DFT results

Crystal  Space group  Case  Functional  Remark  Result  measured
La7Mg2N8  P-3m1  -  r²SCAN  -  density 6.36 g/cm³; energy above competing phases 19 meV/atom; cohesive energy 5.45 eV/atom; states at Fermi level 0.16 per eV per atom  -
Bi3TaO7  Cmcm  -  r2SCANh  -  net magnetic moment 0.00 μB/atom  -
KCu2ScB2S6  P-3  gap: HSE06, wavelength: 589, thickness: 500  r2SCAN with independent particles and HSE06's gap, at 589 nm  -  refractive index at 589 nm, if that lies below the direct gap 2.43; birefringence at 589 nm, if that lies below the direct gap 0.514  -
Zr3Co  Pnma  -  r²SCAN  -  density 6.86 g/cm³; cohesive energy 5.57 eV/atom; states at Fermi level 1.207 per eV per atom  Zr3Co (PuBr3 (BRe3) type, Cmcm): density = 7.07 g/cm³
ScGa3H  Pm-3m  -  r²SCAN  -  density 5.84 g/cm³; energy above competing phases 307 meV/atom; cohesive energy 3.10 eV/atom; states at Fermi level 0.38 per eV per atom  -
Sn5TeS4  Cmc21  temperature: 600, bands: hse06, carriers: holes, doping: 19  strained cells' stresses (r2SCAN)  -  longitudinal modulus, as AMSET was given it 38 GPa  -
LiAl7  Fm-3m  spin-orbit: if heavy  linear response in r2SCAN  -  electron-phonon coupling λ 0.40  -
Li2AlBTe4  I-4  -  B3LYP  -  formation energy -0.64 eV/atom  -
Pt2TiO6  P4_2/mnm  -  r2SCAN+U, from the elastic constants  -  longitudinal sound speed of a polycrystal 6.35 km/s; shear sound speed of a polycrystal 3.04 km/s; Debye temperature from the elastic constants 444 K  -
V2GeC  P6_3/mmc  wavelength: 1000, thickness: 10  r2SCAN, for the best-conducting or the mean polarisation  above a zero of ε1 at 0.53 eV that is too damped to count  energy of the lowest plasmon for the best-conducting or the mean polarisation 21.41 eV  -
CdZnTe2  R3m  temperature: 300  derived from AMSET without the carriers' screening of phonons (r2SCAN's bands fitted to HSE06's, with spin-orbit coupling), and from the phonons' Boltzmann equation (r2SCAN)  -  peak figure of merit with holes at 600 K for the lattice scaled from 300 K 0.24  -
SiNOF5  P1  -  the Bethe-Salpeter equation for an X-ray absorption spectrum (on r2SCAN's bands)  -  cross-section at the first peak of the O K edge by the Bethe-Salpeter equation 8.11 Mb  -
RbBiInCl6  F-43m  -  r²SCAN  -  net magnetic moment 0.00 μB/atom  -
SrAgAs  P6_3/mmc  (11-24) slab  r2SCAN+rVV10  -  surface energy 0.93 J/m2  -
LiCu3Tc6Te3S8  R-3c  -  an optimally tuned hybrid (PBE-based)  -  tuned share of exact exchange at short range 25.1 %; spread of the Wannier function that it's tuned on 3.71 Å²  -
super-tetragonal bismuth ferrite  -  -  r2SCAN+U  -  density 7.83 g/cm³; energy above competing phases 19 meV/atom  BiFeO3 (R3c): density = 8.4 g/cm³
YReCo  Imma  (0 0 1) slab  r²SCAN  -  work function 3.36 eV  -
Rh5Si3  Pbam  (1 1 1) slab  r²SCAN  -  surface energy 2.04 J/m2  -
PtIrSiPS2  P2_1  temperature: 300  Boltzmann equation in PET-MAD, on a structure that the potential relaxed and DFT didn't  -  mean lattice thermal conductivity at 300 K by the Boltzmann equation in a learned potential 38.58 W/(m K); lattice thermal conductivity in its best direction at 300 K by the Boltzmann equation in a learned potential 39.21 W/(m K); lattice thermal conductivity in its worst direction at 300 K by the Boltzmann equation in a learned potential 37.78 W/(m K); ratio of the best direction's lattice thermal conductivity to the worst's at 300 K by the Boltzmann equation in a learned potential 1.04; mean lattice thermal conductivity with one isotope of each element at 300 K by the Boltzmann equation in a learned potential 39.33 W/(m K); mean width of the phonons, as a share of their frequency, at 300 K by the Boltzmann equation in a learned potential 0.29 %  -
β-gallium selenide  P6_3/mmc  carriers: holes  full matrix elements in PBEsol, on HSE06's bands  -  hole mobility from full matrix elements 100 cm²/(V s)  -
CaNiC  P4_2/mmc  -  r²SCAN  -  volume 15.8 Å³/atom  -
SrCa2O3  P-3m1  -  an optimally tuned hybrid (PBE-based, with a spin-orbit correction)  -  theoretical excess of the least direct gap over the band gap, by the optimally tuned hybrid 0.31 eV  -
Sm2O2Te  I4/mmm  temperature: 300  Boltzmann equation in PET-OMat, on a structure that the potential relaxed and DFT didn't  -  mean lattice thermal conductivity at 300 K by the Boltzmann equation in a learned potential 8.89 W/(m K); lattice thermal conductivity in its best direction at 300 K by the Boltzmann equation in a learned potential 11.68 W/(m K); lattice thermal conductivity in its worst direction at 300 K by the Boltzmann equation in a learned potential 3.31 W/(m K); ratio of the best direction's lattice thermal conductivity to the worst's at 300 K by the Boltzmann equation in a learned potential 3.53; mean lattice thermal conductivity with one isotope of each element at 300 K by the Boltzmann equation in a learned potential 9.33 W/(m K); mean width of the phonons, as a share of their frequency, at 300 K by the Boltzmann equation in a learned potential 1.22 %  -
Zr2Ga  I4/mcm  -  r²SCAN  -  volume 20.3 Å³/atom  volume = 20.39 Å³/atom (diffraction)
La3VO6  Cmc21  -  Boltzmann equation in r2SCAN+U  without scattering by spins  ratio of the lattice thermal conductivity in r2SCAN+U at 300 K in the best direction to that in the worst 1.6; lattice thermal conductivity in r2SCAN+U at 300 K in the worst direction 2.13 W/(m K); mean lattice thermal conductivity at 300 K by the Boltzmann equation in r2SCAN+U 2.68 W/(m K)  -
HXeF  R3m  -  r2SCAN+rVV10  -  formation energy -0.04 eV/atom  -
Ta3SeS8  P2_1/m  -  r2SCAN, from the optical spectrum  -  plasma energy of the free electrons 5.12 eV  -
zinc-blende CdSe  F-43m  -  r²SCAN  -  bulk modulus 52 GPa  CdSe (P63mc): bulk modulus = 53 GPa
Cs2NaPd3IrTe6  R-3m  temperature: 300, bands: hse06, carriers: holes, doping: 19  strained cells' levels (r2SCAN, without spin-orbit coupling)  -  holes' deformation potential 1.3 eV  -
Fe6Ga2GeAsTe6  P3m1  double counting: fixed, bands: r2scan, kelvin: 600, wavelength: 5000  r2SCAN+DMFT at 600 K with no U on the anions and a fixed double counting, paramagnetic, from the conductivity under 0.5 eV  -  plasma energy of the conductivity under 0.5 eV by DMFT 2.40 eV  -
ZrNb5C5  C2/m  (010) surface  r²SCAN  -  work function 3.59 eV  -
ZnAl2GeN4  I-42m  -  an optimally tuned hybrid (PBE-based, with a spin-orbit correction)  -  theoretical excess of the least direct gap over the band gap, by the optimally tuned hybrid 0.00 eV  -